First-principles data

Task: estimate the r2SCAN+rVV10 result for MoRu2 [C2/m] (+3% uniaxial strain along [100]).
Answer: near-Fermi-level density of states (DOS, window half-width ≈ 0.2 eV) 0.797 states/eV per atom

Q: What does MACE-MPA-0 (machine-learned potential) give for ordered MnIn0.5Al0.5 [P4/mmm, No. 123]?
A: The VRH shear modulus G is 54.06 GPa, the Hill Young's modulus EH is 139.3 GPa, the C11 is 147.6 GPa, the C12 is 74.92 GPa, the C13 is 96.84 GPa and the C33 is 164.3 GPa.

Task: estimate the PBEsol result for Ag6BiSbO8 [R3] (on the lattice of Ag6BiAsO8) (remark: doubtful: it relaxed to a cell whose proportions differ from the given one's by over 8%).
Answer: near-Fermi-level density of states (DOS, window half-width ≈ 0.4 eV) 0.428 states/eV per atom

Q: What does MS-PBEl give for Al2 Au2 Ni2 Ta1 Zr1 [P3m1, No. 156]?
A: The calculated band-gap energy is 0.00 eV.

Q: What does PBEsol give for Pt3 Sb4 Sr2 Zn1 [P-4m2, No. 115]?
A: The near-Fermi-level density of states (DOS, window half-width ≈ 0.2 eV) is 0.299 states/eV per atom.

Task: estimate the r²SCAN result for Al2 Au5 Bi2 Co1 [P3m1, No. 156] (using the CoAu5In2Bi2 cell parameters).
Answer: mean NN distance 2.671 Å and average distance from the Al site to its 11 nearest neighbors 3.142 Å

Task: estimate the N12 result for Al1 Ir1 Sr1 Ti1 [F-43m, No. 216].
Answer: hole eff. mass (directional harmonic avg.) 0.498 mₑ, VRH shear modulus G 19.34 GPa, Hill Young's modulus EH 54.83 GPa, C11 163.6 GPa and C12 83.99 GPa

Task: estimate the SOGGA11 result for Np [P4/nmm].
Answer: mean atomic volume 16.7 Å³/atom
Experiment gives Np (Pnma) a volume of 19.22 Å³/atom (diffraction).